Simulation summary

[LDA (VWN)] Sn2S3Se (space group P3m1): calculated widest DOS gap near the Fermi level E_F = 0.497 eV, calculated occupied-unoccupied gap = 0.497 eV
[HSE03] ZnInAlO4 (space group R3m), neutral Zn vacancy, 49-atom cell: calculated widest DOS gap near the Fermi level E_F = 2.535 eV, calculated occupied-unoccupied gap = 0.057 eV, net spin magnetization integrated over the cell = 2 μB, largest local spin magnetic moment μ_spin = 0.445 μB
[DFT-HSE06] K3BaSe2Cl (space group P4/mmm), neutral K interstitial, 28-atom cell: calculated widest DOS gap near the Fermi level E_F = 1.093 eV, largest local spin magnetic moment μ_spin = 0.007 μB
[HSE06@PBE] N8Si3Zr3 (space group R3, no. 146), B_Si defect, 1 in 6: calculated widest DOS gap near the Fermi level E_F = 2.250 eV, calculated occupied-unoccupied gap = 0.979 eV, net spin magnetization integrated over the cell = 1 μB, largest local spin magnetic moment μ_spin = 0.199 μB
[vdW-DF-C09] ordered SnS1.25Se0.75 (space group P1, no. 1), Cl_S defect (site 5 of 5), 1 in 10: calculated widest DOS gap near the Fermi level E_F = 0.559 eV, calculated occupied-unoccupied gap = 0.000 eV [measured: undoped SnS1.25Se0.75 (alloy, P-3m1): optical gap = 1.71 eV (300 K, piezoreflectance)]
[DFT-HSE06] ordered Mg0.75Cd0.25F2 (space group Cmcm, no. 63): calculated widest DOS gap near the Fermi level E_F = 7.464 eV, calculated occupied-unoccupied gap = 7.464 eV
[HSE06@PBE] La2LuO9Y3 (space group Cm, no. 8): calculated widest DOS gap near the Fermi level E_F = 5.442 eV, calculated occupied-unoccupied gap = 5.442 eV
[rev-vdW-DF2] ordered WS1.5Se0.5 (space group P3m1, no. 156): calculated widest DOS gap near the Fermi level E_F = 0.790 eV, calculated occupied-unoccupied gap = 0.790 eV
[PBEsol0] ordered Mg0.25Zn0.75O (space group P3m1, no. 156): calculated widest DOS gap near the Fermi level E_F = 3.477 eV, calculated occupied-unoccupied gap = 3.477 eV [measured: Mg0.25Zn0.75O (alloy, P63mc): band gap = 3.83 eV (film, optical absorption)]
[DFT-PBE] aluminum antimonide (space group Cmc21, no. 36), Te_Sb defect, under +0.5% of biaxial strain in the (11-20) plane, 25% Te: calculated widest DOS gap near the Fermi level E_F = 0.310 eV, calculated occupied-unoccupied gap = 0.000 eV [measured: undoped AlSb (F-43m): band gap = 1.62 eV (300 K)]
[DFT-PBE] Al2InN4Sc (space group I-4, no. 82): calculated widest DOS gap near the Fermi level E_F = 2.625 eV, calculated occupied-unoccupied gap = 2.625 eV
[DFT-PBEsol] CIn2S (space group R3m, no. 160), S_C^0 defect, 28-atom cell: calculated widest DOS gap near the Fermi level E_F = 0.441 eV, calculated occupied-unoccupied gap = 0.441 eV